First-principles data

Within r2SCAN, BeMgH4 (No. 62) is found to have a cell volume per atom of 9.1 Å³ per atom.

Within PBEsol, BiBaO3 (No. 2) is found to have a cell volume per atom of 17.4 Å³ per atom. In experiments on BiBaO3 (C2/m), the volume is 16.51 Å³/atom (diffraction).